Calculated properties

When tetragonal Yb2SO [P4/mmm] (biaxially strained by +2% in the (001) plane) is calculated with GGA-PBEsol (remark: 4f levels left out), the strain energy is 9.313 meV per atom and the ⟨σ∥⟩ (tension positive) is 4.127 GPa.
We ran GGA-PBE on CoNi2Al6 [P-3m1] (on the lattice of CoNi2Si6) and found that its mean distance to the closest neighbouring atom is 2.331 Å and its Al-site bond distance averaged over the first neighbor shell is 2.456 Å.
We ran MEAM (force field) on rocksalt titanium carbide [Fm-3m] (biaxially strained by +3% in the (111) plane) and found that its wavenumber of the lowest-lying optical phonon at the Brillouin zone centre (negative if imaginary) is 674.7 cm⁻¹.
When orthorhombic Al2GaN3 [Cmc21] (biaxially strained by -0.8% in the (001) plane) is calculated with GGA-PBEsol (remark: without LO-TO splitting), the highest-frequency Γ mode without LO–TO splitting is 797 cm⁻¹.
We ran MACE-MPA-0 (machine-learned potential) on orthorhombic Hf2ZrO6 [C222] and found that its enthalpy of formation is -3.4 eV atom⁻¹.
We ran r²SCAN on trigonal Co8MoNbTa2 [P3m1] (ε_[0001] = +1.6%, uniaxial) and found that its DOS near EF (about ±0.4 eV) is 1.081 states/eV per atom, its spin polarization ratio near the Fermi energy is -30.05 % and its maximum spin magnetic moment on a single atom is 1.885 Bohr magnetons.
When calcium titanate-type magnesium aluminate is calculated with MACE-MPA-0 (machine-learned potential), the ΔE relative to R3m is 60.15 meV per atom.
When trigonal Zn2HgSeTe2 [P3m1] (under an applied pressure of 2 GPa) is calculated with GGA-PBEsol, the volume change is -3.679 %.
We ran GGA-PBEsol on orthorhombic Ga2NbSc [Pmmm] and found that its a-axis length is 2.936 Å, its cell length b is 3.932 Å, its unit-cell edge length c is 5.833 Å, its crystal density is 6.839 g/cm³ and its mean distance to the closest neighbouring atom is 2.808 Å.
When orthorhombic LiS2O2Cl [Imm2] is calculated with r²SCAN+D3(BJ), the effective mass of electrons is 2.06 m0.
We ran vdW-DF-cx on SrPbRu2O6 [I-42m] and found that its net magnetic moment μ is 0.3 μ_B/atom.
We ran GW (G₀W₀@PBE) on zirconium nickel tin half-Heusler (biaxially strained by -2% in the (001) plane) and found that its calculated direct band gap is 1.517 eV. In experiments on unstrained ZrNiSn (half-Heusler, F-43m), the smallest direct gap is 1.0 eV (single crystal, optical reflectivity with Kramers-Kronig analysis).
When monoclinic ordered NiSi0.25Ge0.75 [Pm] (biaxially strained by +2% in the (100) plane) is calculated with GGA-PBEsol, the cell volume per atom is 13 Å3/atom.
When Pb2ZrTiO6 [Amm2] (-0.75% biaxial strain in the (001) plane) is calculated with r²SCAN, the calculated energy gap is 2.7 eV.
When ZrSiO4 [Cmmm] is calculated with GGA-PBE, the VRH shear modulus G is 120.5 GPa and the Young's modulus E in the Hill approximation is 308.0 GPa. Measurements on ZrSiO4 (zircon, I41/amd) find a shear modulus of 109 GPa (single crystal, 298 K, isotropic average, nonmetamict) and a Young's modulus of 206 GPa.
We ran SevenNet-0 (machine-learned potential) on orthorhombic VWSi2 [Pmc21] and found that its wavenumber of the lowest-lying optical phonon at the Brillouin zone centre (negative if imaginary) is 85.83 cm⁻¹.
When rhombohedral TaWCSi [R3m] is calculated with r²SCAN, the enthalpy of formation is -0.1 eV atom⁻¹.
We ran GGA-PBE on monoclinic Ti5TlSe8 [C2/m] (under an applied pressure of 1 GPa) and found that its DOS near EF (about ±0.4 eV) is 0.702 states/eV per atom.
We ran GGA-PBE on InAu2Sb3 [P3m1] and found that its crystal density is 7.595 g/cm³, its mean distance to the closest neighbouring atom is 2.719 Å, its a-axis length is 4.544 Å, its unit-cell edge length c is 10.69 Å and its average distance from the Au site to its 4 nearest neighbors is 2.704 Å.
We ran r²SCAN on NaCdC12 [P6/mmm] (remark: doubtful: it includes the strain energy of another functional's geometry) and found that its enthalpy of formation is 0.0 eV atom⁻¹.
When tetragonal CdCu2GeTe4 [I-4] is calculated with PET-OMAD-S (machine-learned potential) (remark: without LO-TO splitting), the highest-frequency Γ mode without LO–TO splitting is 202 cm⁻¹.
We ran GGA-PBEsol on trigonal Mo3WHf2N6 [P3m1] (ε_[0001] = -0.8%, uniaxial) and found that its cell volume per atom is 10 Å3/atom.
We ran GGA-PBE on tetragonal Al5Ga2InN8 [P-42m] and found that its a-axis length is 4.521 Å, its unit-cell edge length c is 9.012 Å, its crystal density is 4.519 g/cm³, its mean distance to the closest neighbouring atom is 1.933 Å, its shortest bond length from Al to its first coordination sphere is 1.905 Å and its distance from aluminum to the furthest atom in its first coordination sphere is 1.918 Å.
We ran GGA-PBE on hexagonal HfSTe [P63mc] (remark: doubtful: it includes the strain energy of another functional's geometry) and found that its enthalpy of formation is -1.0 eV atom⁻¹.